Hf3Zn2In in P4/mmm by MACE-MPA-0 (machine-learned potential) (remark: without LO-TO splitting) → highest optical phonon frequency at Γ 178 cm^-1
Al$_{2}$RuNb in P4/mmm by DFT-PBEsol → near-Fermi-level density of states (DOS, window half-width ≈ 0.2 eV) 0.586 states/eV per atom, Fermi velocity averaged over the Fermi surface 4.057 10⁵ m/s, G$_{VRH}$ 98.67 GPa, aggregate Young's modulus Y (VRH) 249.8 GPa, C$_{11}$ 315.3 GPa, C$_{12}$ 103.6 GPa
Ag$_{2}$Ti in P6/mmm by DFT-PBEsol → near-Fermi-level density of states (DOS, window half-width ≈ 0.2 eV) 0.826 states/eV per atom, Fermi velocity averaged over the Fermi surface 3.886 10⁵ m/s, G$_{VRH}$ 42.96 GPa, aggregate Young's modulus Y (VRH) 116.1 GPa, C$_{11}$ 215.3 GPa, C$_{12}$ 119.0 GPa
HfZn$_{2}$SiO$_{6}$ in R3 by SevenNet-l3i5+D3(BJ) (machine-learned potential) → C$_{44}$ 99.64 GPa, Hill-averaged Poisson ratio 0.305, longitudinal sound velocity v$_{l}$ (polycrystalline) 6.982 km/s, v$_{t}$ (polycrystal) 3.699 km/s, θ$_{D}$ from elastic constants 569.8 K
Cu$_{4}$AuHf in F-43m, under 4 GPa by DFT-PBEsol (remark: without LO-TO splitting) → highest optical phonon frequency at Γ 361 cm^-1
GaAlSb2 in R3m, +2.4% biaxial strain in the (0001) plane, other dimensions held by DFT-HSE06 → calculated band-gap energy 0.51 eV
Pb$_{2}$BaF$_{6}$ in Immm, under 2.5 GPa by DFT-r2SCAN → static relative permittivity 20.1
Ti$_{3}$C$_{2}$N in P-3m1 by DFT-r2SCAN → formation enthalpy -1.38 eV atom⁻¹
LiKCsP in R3m by DFT-PBEsol (remark: doubtful: two programs disagree under PBEsol) → volume 36.6 A^3/atom
LaPdZnGe2 in I-4m2 by AM05 → formation enthalpy -0.76 eV atom⁻¹
K$_{3}$HF$_{2}$ in P-3m1 by DFT-HSE06 → calculated band-gap energy 4.67 eV
Mg2SiGeO6 in C2/m by revPBE0 → bulk modulus B$_{0}$ 196 GPa
ordered PbS$_{0.5}$Se$_{0.5}$ in C2/m by HSE12s → calculated band-gap energy 0.72 eV [observed: PbS0.5Se0.5 (alloy, Fm-3m): band gap = 0.33 eV (300 K)]
AgTa$_{3}$ in Pm-3n by PET-OMAD-S (machine-learned potential) → G$_{VRH}$ 56.19 GPa, aggregate Young's modulus Y (VRH) 153.1 GPa, C$_{11}$ 342.4 GPa, C$_{12}$ 107.3 GPa, C$_{44}$ 32.56 GPa, Hill-averaged Poisson ratio 0.363
Al4N3P in Cm by DFT-HSE06 → lowest optical phonon frequency at Γ (imaginary shown as negative) 156.1 cm^-1
Pt$_{6}$Fe$_{3}$ScZr$_{2}$ in C2/m by DFT-r2SCAN → ρ 13.94 g/cm3, mean distance to the closest neighbouring atom 2.790 Å, a 9.662 Å, b 5.630 Å, c lattice constant 6.858 Å, interaxial angle β in the conventional cell 90.74 deg
CuAgYMg in F-43m by RPA@r2SCAN → formation enthalpy -0.23 eV atom⁻¹
AuCaO$_{2}$ in C2/m by DFT-PBEsol → volume 13.8 A^3/atom
Al$_{2}$GaN$_{2}$As in P2$_{1}$ by DFT-r2SCAN → G$_{VRH}$ 82.52 GPa, aggregate Young's modulus Y (VRH) 208.2 GPa, Hill-averaged Poisson ratio 0.262, calculated Vickers hardness (empirical relation) 12.46 GPa, longitudinal sound velocity v$_{l}$ (polycrystalline) 7.496 km/s
IrNiPb4 in P4/mmm by PET-OMat-S (machine-learned potential) (remark: without LO-TO splitting) → highest optical phonon frequency at Γ 113 cm^-1
MgSrS$_{2}$O$_{8}$ in P-3m1 by MACE-MPA-0 (machine-learned potential) → lowest optical phonon frequency at Γ (imaginary shown as negative) -69.85 cm^-1
dihafnium nitride (Hf$_{2}$N) in P-3m1 by TM → formation enthalpy -1.34 eV atom⁻¹
Fe$_{2}$InCu$_{3}$S$_{6}$ in C2 by DFT (LDA) (remark: not the ground state) → magnetization M 0.51 μB per atom
Cd4MgSTe4 in R3m by DFT-r2SCAN → formation enthalpy -0.69 eV atom⁻¹